Calculated properties

compound	symmetry	system	theory	remark	result	experimental value
Y₅C	#166	-	r2SCAN meta-GGA	-	V/N 28.4 Å^3/atom	-
Ni₃Co₃Ir₄	#59	2 + 2 superlattice	MGGAC	doubtful	net spin moment 1.09 μ_B/atom	-
CrTiNa₂Se₄	#10	-	MN15-L	-	D(E) averaged from about 0.4 eV below to about 0.4 eV above E_F 0.312 states/eV per atom; spin polarisation near the Fermi level 100 %; maximum local spin moment 3.642 μB	-
Al₂Ga₆SrBa	#99	1 + 1 superlattice	vdW-DF	-	D(E) averaged from about 0.4 eV below to about 0.4 eV above E_F 0.283 states/eV per atom	-
Al₂Zr₆BC	#225	1 + 1 superlattice	HSE06 hybrid DFT	-	calculated band gap E_g 0.00 eV	-
Mo₂CaSrO₈	#82	1 + 1 superlattice	PET-OMAD-S+D3(BJ) (machine-learned potential)	-	Voigt–Reuss–Hill shear modulus 36.73 GPa; Hill Young's modulus E_H 95.72 GPa; highest zone-center phonon frequency of the computed cell 878.8 cm⁻¹; Poisson's ratio (Voigt–Reuss–Hill average) 0.303; polycrystalline longitudinal sound velocity 5.260 km s⁻¹; v_t (polycrystal) 2.796 km s⁻¹	-
Al₂PdNiMg₄	#187	1 + 1 superlattice	HSE06 hybrid DFT	-	D(E) averaged from about 0.4 eV below to about 0.4 eV above E_F 0.279 states/eV per atom	-
Cu₆CrHf	#123	1 + 1 superlattice	r2SCAN meta-GGA	-	heat of formation 0.12 eV per atom	-
TaIr2Co	Ama2	-	BEEF-vdW	-	D(E) averaged from about 0.4 eV below to about 0.4 eV above E_F 0.675 states/eV per atom	-
GaInFe₂Ru₂Cr₂	#115	1 + 1 superlattice	DFT (PBEsol)	-	V/N 12.9 Å^3/atom	-
A15 PtCr₃	#223	-	optB86b-vdW	-	D(E) averaged from about 0.4 eV below to about 0.4 eV above E_F 1.390 states/eV per atom	-
CoB (cobalt monoboride)	#62	-	HSE06 hybrid DFT	-	V/N 7.4 Å^3/atom	volume 7.86 Å³/atom (diffraction)
ScAlTe3	Imm2	1 + 1 superlattice	DD-PBE0	-	calculated band gap E_g 2.31 eV	-
CrNi3	P4/mmm	-	GAM	-	heat of formation 0.12 eV per atom	-
PtAuNiGa	P4/mmm	2 + 2 superlattice	DFT (PBEsol)	-	heat of formation -0.27 eV per atom	-
AgLi₃H₄Se₂S₂	#1	1 + 1 superlattice	r2SCAN meta-GGA	-	electron effective mass m* 0.41 m₀	-
Ni₂PtPdGe₂	#99	1 + 1 superlattice	PET-OMat-S (machine-learned potential)	-	V/N 13.9 Å^3/atom	-
Pt₄Fe₂WMo	#123	2 + 2 superlattice	LDA+SOC	-	net spin moment 0.80 μ_B/atom	-
CoCr₂B₂	#71	-	MACE-MPA-0 (machine-learned potential)	-	heat of formation -0.39 eV per atom	-
InCu₃	#139	-	PET-OMAD-S (machine-learned potential)	-	V/N 13.6 Å^3/atom	-
MgCN₂ (magnesium cyanamide)	#166	-	HSE06 hybrid DFT	-	electron effective mass m* 0.86 m₀	-
Co₂IrW	#38	-	MACE-MPA-0 (machine-learned potential)	-	Voigt–Reuss–Hill shear modulus 158.0 GPa; Hill Young's modulus E_H 404.5 GPa; Poisson's ratio (Voigt–Reuss–Hill average) 0.280; polycrystalline longitudinal sound velocity 5.688 km s⁻¹; v_t (polycrystal) 3.142 km s⁻¹; θ_D from elastic constants 445.4 K	-
YSi₃	#63	-	AM05	-	D(E) averaged from about 0.4 eV below to about 0.4 eV above E_F 0.348 states/eV per atom	-
Co₂Ir₂SiGe	#99	1 + 1 superlattice	v2-sregTM	doubtful: the cells may be in different spin or electronic states, so their differences needn't come from the stated change	reflectivity at 589 nm 50.28 %; refractive index n (λ = 589 nm) 3.447; extinction coefficient k at 589 nm 2.820; refractive index n (λ = 193 nm) 2.089; extinction coefficient k at 193 nm 2.140	-
Ni4Si	Cmmm	-	r2SCAN meta-GGA	-	reflectivity at 589 nm 58.05 %; refractive index n (λ = 589 nm) 2.477; refractive index n (λ = 193 nm) 1.278; extinction coefficient k at 193 nm 1.959	-
Ti₃Ge	#63	-	DFT (PBEsol)	-	V/N 15.5 Å^3/atom	-
HfTiS4	P-3m1	4 + 4 superlattice	r²SCAN+D3(BJ)	-	D_calc 4.731 g/cm^3; nearest-neighbor distance averaged over all atoms 2.482 Å; a 3.530 Å; lattice parameter c 46.14 Å; average distance between Hf and its 6 nearest neighbours 2.518 Å; average distance between Ti and its 6 nearest neighbours 2.446 Å	-
V₂BiInO₈	#82	1 + 1 superlattice	LDA+U	-	electron effective mass m* 1.34 m₀	-
NiCoMn₆	#187	1 + 1 superlattice	BEEF-vdW	doubtful: it includes the strain energy of another functional's geometry	heat of formation 0.08 eV per atom	-
CdNiPtZr	#216	-	DFT (PBEsol)	-	D(E) averaged from about 0.4 eV below to about 0.4 eV above E_F 0.673 states/eV per atom	-
InGaAl2Sb2As2	P222	2 + 2 superlattice	PET-OMAD-S (machine-learned potential)	-	heat of formation 0.00 eV per atom	-
CsHoS₂	#166	-	HSE06 hybrid DFT	not the ground state	maximum local spin moment 3.998 μB	-